Simulation summary

1. Sn2Ge7Si3 [P3m1]: GFN1-xTB (tight binding) (remark: without LO-TO splitting) ω_max(Γ) 426 cm^-1
2. corundum-type V2O3, ε_biax = -1.2% in the (10-10) plane: PET-OMat-S (machine-learned potential) (remark: without LO-TO splitting) ω_max(Γ) 666 cm^-1
3. RhKSe2 [R3m]: HSE06 hybrid DFT (remark: without LO-TO splitting) ω_max(Γ) 248 cm^-1
4. CoAsO4 [C2/m], at 2 GPa: r2SCAN+D3(BJ) (remark: without LO-TO splitting) ω_max(Γ) 695 cm^-1
5. α-PbO2, +1.2% [001]/[100] shear strain: r2SCAN meta-GGA (remark: without LO-TO splitting) ω_max(Γ) 623 cm^-1; vs measured: unstrained PbO2 (P42/mnm): highest zone-centre phonon 653 cm⁻¹ (Raman)
6. AlIr2HfY [I-4m2]: MACE-MPA-0 (machine-learned potential) (remark: without LO-TO splitting) ω_max(Γ) 312 cm^-1
7. PtPd2V [P4/mmm], ε_biax = -0.8% in the (100) plane: GGA-PBEsol (remark: without LO-TO splitting) ω_max(Γ) 226 cm^-1
8. ZnAu4In3 [P4/mmm]: GGA-PBEsol (remark: without LO-TO splitting) ω_max(Γ) 145 cm^-1
9. Si3Ge3N8 [R-3m]: GGA-PBEsol (remark: without LO-TO splitting) ω_max(Γ) 880 cm^-1
10. Al2TaC3 [P-3m1]: PET-OMat-S (machine-learned potential) (remark: without LO-TO splitting) ω_max(Γ) 666 cm^-1
11. TlTeH [P-1], ε_biax = +1.6% in the (100) plane: DFT-LDA (remark: without LO-TO splitting) ω_max(Γ) 4210 cm^-1
12. CuPt2Ti [I4/mmm]: EAM (force field) (remark: without LO-TO splitting) ω_max(Γ) 273 cm^-1
13. AlNaMg2Te4 [I-42m]: GGA-PBEsol (remark: without LO-TO splitting) ω_max(Γ) 310 cm^-1
14. AlLuY2O6 [R-3], +2% equibiaxial strain in (10-10), other strain components zero: r2SCAN meta-GGA (remark: without LO-TO splitting) ω_max(Γ) 658 cm^-1
15. Ni5Co [P-62m], fixed CoPd5 cell: EAM (force field) (remark: without LO-TO splitting) ω_max(Γ) 140 cm^-1
16. In3P2Sb [P-4m2]: HSE06 hybrid DFT (remark: without LO-TO splitting) ω_max(Γ) 318 cm^-1; vs measured: In3P2Sb (alloy, F-43m): highest zone-centre phonon 295 cm⁻¹ (film, room-temperature Raman scattering)